Simulation summary

r2SCAN+rVV10 predicts that ZrB4H16 (P-43m) has a mean atomic volume of 9 Å³/atom. In experiments on it, the volume is 9.48 Å³/atom (100 K, diffraction).
r2SCAN+U+rVV10 gives CsRbNiI4 (cesium rubidium nickel iodide) (P2_1/m) a mean atomic volume of 42 Å³/atom.
DFT-r2SCAN gives the Pt-Cu-Zn compound Pt3CuZn4 (I4/mmm) a mean atomic volume of 14 Å³/atom.
r2SCAN+U gives Nb3TiO2Cl7 (C2/c) a mean atomic volume of 23 Å³/atom.
DFT-r2SCAN gives YFeCuGe2 (I-4m2) a mean atomic volume of 17 Å³/atom.
r2SCAN+U predicts that Mn3VP6O24 (R3) has a mean atomic volume of 12 Å³/atom.
r2SCAN+U+rVV10 predicts that RbKFeCl4 (rubidium potassium iron chloride) (P2_1) has a mean atomic volume of 29 Å³/atom.
DFT-r2SCAN gives beta-quartz GeO2 a mean atomic volume of 16 Å³/atom. Experimentally, GeO2 (P42/mnm) has a volume of 9.22 Å³/atom (diffraction).
DFT-r2SCAN gives the Ba-Pt-Au compound Ba2PtAu3 (Pmm2) a mean atomic volume of 28 Å³/atom.
DFT-r2SCAN predicts that BaSrW2O8 (barium strontium tungsten oxide) (I-4m2) has a mean atomic volume of 18 Å³/atom.
DFT-r2SCAN predicts that V4MnRh5 (P4/mmm) has a mean atomic volume of 14 Å³/atom.
DFT-r2SCAN predicts that the W-Pd-Zn compound WPd9Zn2 (P4/mmm) has a mean atomic volume of 15 Å³/atom.
DFT-r2SCAN predicts that Li4O6 (Cc) has a mean atomic volume of 9 Å³/atom.
DFT-r2SCAN predicts that the V-Pd-Pt compound VPdPt (Imm2) has a mean atomic volume of 14 Å³/atom.
DFT-r2SCAN gives the Sr-Co-Ga compound SrCo2Ga2 (I4/mmm) a mean atomic volume of 18 Å³/atom.
DFT-r2SCAN predicts that SrGe7N10 (Pc) has a mean atomic volume of 14 Å³/atom.
DFT-r2SCAN predicts that ThNH (F-43m) has a mean atomic volume of 15 Å³/atom.
r2SCAN+rVV10 gives C15H16F3NO4 (P-1) a mean atomic volume of 9 Å³/atom.
DFT-r2SCAN predicts that Lu2PoO2 (I4/mmm) has a mean atomic volume of 19 Å³/atom.
r2SCAN+rVV10 predicts that Tl3RuCl7 (thallium ruthenium chloride) (Cm) has a mean atomic volume of 28 Å³/atom.
DFT-r2SCAN predicts that La2MgSnN (P4/mmm) has a mean atomic volume of 24 Å³/atom.
DFT-r2SCAN gives Fr2RuF6 (P-3m1) a mean atomic volume of 20 Å³/atom.
r2SCAN+U gives Mn3Cr(PO4)4 (Pm) a mean atomic volume of 11 Å³/atom.
DFT-r2SCAN gives Zn2OF2 (Ibam) a mean atomic volume of 12 Å³/atom.